Calculated properties

- double perovskite Sr<sub>2</sub>CaWO<sub>6</sub> (space group P2<sub>1</sub>/c, monoclinic): r2SCAN+D3(BJ)-ATM computed widest DOS gap near the Fermi level E<sub>F</sub> 3.607 eV, computed energy gap between occupied and unoccupied states 3.607 eV; vs experiment: band gap 3.51 eV (double perovskite, powder, optical gap quoted from earlier work)